Simulation summary

vdW-DF2 run on ZrSi2 (#63), +0.5% biaxial strain in the (001) plane finished: mean atomic volume = 18.3 Å³/atom [experiment: unstrained ZrSi2 (Cmcm): volume 16.71 Å³/atom (diffraction)]
PBEsol run on AgCrMn3O8 (C2/m) finished: mean atomic volume = 12.2 Å³/atom
TPSS run on Ag2Se (#64), on the lattice of Ag2Te finished: density of electronic states g(E) within roughly 0.2 eV on either side of the Fermi level = 0.063 states/eV per atom
PBEsol run on Sr3HfTi2O9 (#164) finished: mean atomic volume = 12.4 Å³/atom
PBE+D3(BJ) run on HfVPtSe6 (#156), -2% biaxial strain in the (11-20) plane finished: strain along the (11-20) plane normal = 1.216 %
BLYP run on wurtzite CdSe (P63mc) finished: mean atomic volume = 31.4 Å³/atom [experiment: volume 28.05 Å³/atom (diffraction)]
PET-OMat-S (machine-learned potential) run on ZrPtNi2Si4 (#6) finished: formation enthalpy = -0.50 eV atom⁻¹
PBEsol run on CaCNP (#160) finished: electron band mass = 1.09 m_0
LDA run on zinc-blende CdTe, -1.5% uniaxial strain along [111] (remark: without LO-TO splitting) finished: maximum zone-center phonon frequency (no LO-TO splitting) = 157 1/cm [experiment: unstrained CdTe (F-43m): highest zone-centre phonon 141 cm⁻¹ (Raman scattering)]
SevenNet-l3i5 (machine-learned potential) run on CoNi3Ge2Si2 (Pm), +0.5% biaxial strain in the (001) plane finished: mean atomic volume = 12.8 Å³/atom
PBEsol run on AsGa3N4 (#156) finished: lowest optical phonon frequency at Γ (imaginary shown as negative) = -31.62 1/cm
PBEsol run on FeCuIr4Se8 (F-43m) (remark: not the ground state) finished: magnetization M = 0.29 μ_B/atom
EAM (force field) run on PtAgCuAl (#47) (remark: doubtful: it relaxed to a cell whose proportions differ from the given one's by over 8%) finished: lowest optical phonon frequency at Γ (imaginary shown as negative) = 106.7 1/cm
SevenNet-0 (machine-learned potential) run on ordered Hf0.75Zr0.25N (#65), +2% biaxial strain in the (001) plane, other dimensions held finished: strain energy = 17.00 meV atom⁻¹, mean in-plane stress σ_∥ (positive = tensile) = 11.04 GPa
HSE06@PBE run on ZnSiN2 (R3m), at 6 GPa finished: calculated E_g (direct) = 2.359 eV
PBEsol run on ordered LaI1.5Br1.5 (#174), -1% biaxial strain in the (11-20) plane finished: electron band mass = 1.61 m_0
PBE+D3 run on GaAl3N2As2 (#160) finished: mean atomic volume = 16.1 Å³/atom
rSCAN run on B2 CoFe (#221), at 3 GPa finished: magnetization M = 2.40 μ_B/atom [experiment: CoFe (Pm-3m) at ambient pressure: saturation moment per atom 2.4 μB (nearly complete atomic order)]
r2SCAN run on TiNbO4 (Pca21), -3.6% biaxial strain in the (100) plane finished: calculated electronic band gap = 0.00 eV
SevenNet-l3i5 (machine-learned potential) run on Sr2NbTiO6 (#123) (remark: without LO-TO splitting) finished: maximum zone-center phonon frequency (no LO-TO splitting) = 596 1/cm
r2SCAN run on YSc2GaN4 (#166), on the lattice of YSc2InN4 finished: single-crystal elastic constant C11 = 288.1 GPa, single-crystal elastic constant C12 = 106.5 GPa, single-crystal elastic constant C13 = 48.02 GPa, single-crystal elastic constant C33 = 347.6 GPa, single-crystal elastic constant C44 = 60.98 GPa
r2SCAN+D3(BJ) run on MgTiSe3 (#99) (remark: doubtful) finished: electron band mass = 0.57 m_0
PBEsol run on Cd2SnZnO4 (#38) finished: calculated electronic band gap = 0.23 eV
PBE run on KLiAu2S2 (#38), +1.6% biaxial strain in the (001) plane (remark: without LO-TO splitting) finished: maximum zone-center phonon frequency (no LO-TO splitting) = 320 1/cm